Task: estimate the HSE06+D3 result for AlGe$_{2}$KO$_{6}$ (P$\bar{3}$1m).
Answer: calculated VBM–CBM gap 6.27 eV

Q: What does RPBE give for SrB2O4 (Pbcn) (compare: structure)?
A: The RPBE equilibrium volume is 13.39 Å³/atom and the E$_{form}$ (GGA-RPBE) is -2.589 eV atom⁻¹.
Experimentally, it has a volume of 12.26 Å³/atom (293 K, diffraction).

Q: What does vdW-DF-cx give for KTl3F4 (P4mm)?
A: The formation energy is -1.97 eV atom⁻¹.

Q: What does DFT (r2SCAN) give for LaNi$_{4}$Si (Cmmm)?
A: The magnetic moment is 0.00 Bohr magnetons per atom.

Q: What does an independent-particle absorption spectrum (r²SCAN, shifted to HSE06's gap) give for thortveitite-type dicalcium diarsenate?
A: The optical absorption edge taken at α = 1 μm⁻¹ is 5.79 eV, the IPA optical dielectric constant is 2.83, the Abbe number V$_{d}$ is 54.1, the difference in optical absorption threshold between polarizations is 0.70 eV and the calculated absorption onset relative to the band gap is 0.09 eV.

Q: What does r²SCAN+D4 give for WSe2 (P-6m2)?
A: The formation energy is -0.59 eV atom⁻¹.
When WSe2 (P63/mmc) is measured, the formation enthalpy is -190 kJ/mol (at 298 K).

Q: What does hybrid DFT (HSE06) give for MnPb$_{4}$Se$_{5}$ (R$\bar{3}$m)?
A: The calculated lowest direct bandgap is 0.59 eV.

Q: What does r²SCAN+D4 give for PSCl (Ama2)?
A: The chain binding energy is 81 meV/Å.